First-principles data

rhombohedral cesium silver arsenide (Cs3Ag3As2) (space group R-3m, No. 166) was studied in HSE06, where its calculated band gap equals 2.01 eV.
Within HSE06, trigonal Zn2CdS2Se (space group P3m1, No. 156) is found to have a calculated band gap of 2.30 eV.
Al3NAs2 (space group I-4m2) was studied in M06-SX, where its calculated band gap equals 1.19 eV.
Within MS-PBEl, Ti2SnN (space group R-3m) (on the lattice of Ti2GeN) is found to have a calculated band gap of 0.00 eV.
Within HSE06, tetragonal thallium gallium sulfide (TlGaS2) (space group I4/mcm, No. 140) is found to have a calculated band gap of 0.00 eV. Experimentally, TlGaS2 (monoclinic layered, C2/c) has a band gap of 2.46 eV (300 K).
Within HSE06, monoclinic CdCu2GeSe3Te (space group Cm, No. 8) (uniaxial [010] strain of +1%) (remark: doubtful: the k-points may have missed a band edge, or a crossing of bands) is found to have a calculated band gap of 0.81 eV.
tetragonal Cu-Pt compound CuPt4 (space group I4/m, No. 87) ((001) plane strained biaxially by -0.8%) was studied in HSE06, where its calculated band gap equals 0.00 eV.
monoclinic Li2SiS3 (space group Cc, No. 9) was studied in DD-r2SCANH+SOC, where its calculated band gap equals 5.24 eV.
Within LDA, orthorhombic Os-Cu compound OsCu5 (space group Cmmm, No. 65) is found to have a calculated band gap of 0.00 eV.
Within HSE06, cubic Hf3N4 (space group I-43d, No. 220) (uniaxial [110] strain of -1.5%) is found to have a calculated band gap of 1.91 eV. Experimentally, unstrained Hf3N4 (cubic Th3P4 type, I-43d) has a band gap of 1.8 eV (nearly direct; spectroscopy combined with theory, soft X-ray spectroscopy).
Within PBEsol, orthorhombic Mo-Co-Rh-Ga compound MoCo5RhGa (space group Pmmm, No. 47) is found to have a calculated band gap of 0.00 eV.
Within HSE12s, TaWNb4 (space group Cmmm) is found to have a calculated band gap of 0.00 eV.
rhombohedral Al3In2As2Sb3 (space group R3m, No. 160) (under biaxial strain of -4.5% in the (0001) plane, other dimensions fixed) was studied in evGW@r2SCAN, where its calculated band gap equals 1.56 eV.
orthorhombic W-Co-Pt compound WCoPt (space group Imm2, No. 44) was studied in r2SCAN+SOC, where its calculated band gap equals 0.00 eV.
Ba4Nb2O9 (space group P63/m) was studied in MN15-L, where its calculated band gap equals 3.82 eV.
Within Hartree-Fock, tetragonal gallium aluminum nitride (GaAl2N3) (space group I4/mmm, No. 139) (under biaxial strain of +1.6% in the (001) plane, other dimensions fixed) is found to have a calculated band gap of 11.72 eV. Experimentally, GaAl2N3 (alloy, P63mc) has a band gap of 4.87 eV (film, optical transmittance and reflectance).
Within HSE06, YRhC2 (space group C2) is found to have a calculated band gap of 0.00 eV.
TiF (space group R-3m) (+2% biaxial strain in the (0001) plane) was studied in r²SCAN, where its calculated band gap equals 0.00 eV.
orthorhombic mercury magnesium telluride (Hg2MgTe3) (space group Imm2, No. 44) was studied in HSE06, where its calculated band gap equals 0.96 eV.
Within HSE06, KGeO3 (space group P4mm) is found to have a calculated band gap of 0.00 eV.
delafossite CoPdO2 (space group R-3m, No. 166) (under an applied pressure of 5 GPa) was studied in HSE06, where its calculated band gap equals 0.00 eV. Experimentally, CoPdO2 (delafossite, R-3m) at ambient pressure has a band gap of 0 eV (metallic, no gap).
Within B3PW91, monoclinic GaInAg2Se2Te2 (space group C2, No. 5) is found to have a calculated band gap of 1.40 eV.
rhombohedral Ag3SeF (space group R3, No. 146) was studied in PBEsol, where its calculated band gap equals 0.43 eV.
Within PBEsol, monoclinic magnesium lanthanum copper phosphide (MgLaCuP2) (space group Cm, No. 8) is found to have a calculated band gap of 0.46 eV.
Within HSE06, V4CN3 (space group Pmm2) is found to have a calculated band gap of 0.00 eV.
Within DD-RSH-CAM, orthorhombic beryllium cadmium selenide (BeCdSe2) (space group Pmc21, No. 26) is found to have a calculated band gap of 3.02 eV.
trigonal lithium indium telluride (LiInTe2) (space group P-3m1, No. 164) (under an applied pressure of 6 GPa) was studied in PBE0+SOC, where its calculated band gap equals 1.12 eV. Experiment gives LiInTe2 (tetragonal, I-42d) at ambient pressure a band gap of 1.5 eV (direct).
hexagonal Y-Pd-Al compound YPd2Al (space group P63/mmc, No. 194) (under an applied pressure of 12 GPa) was studied in HSE12, where its calculated band gap equals 0.00 eV.
rhombohedral AlGaB3N5 (space group R3m, No. 160) (under an applied pressure of 20 GPa) was studied in HSE06, where its calculated band gap equals 3.33 eV.
Within r²SCAN, TiAl3-type Pd3V ((001) plane strained biaxially by -1%) is found to have a calculated band gap of 0.00 eV.
BaAuIn3 (space group I4mm) was studied in HISS, where its calculated band gap equals 0.00 eV.
Within AM05, tetragonal molybdenum palladium nickel germanide (MoPdNi2Ge2) (space group P4mm, No. 99) is found to have a calculated band gap of 0.00 eV.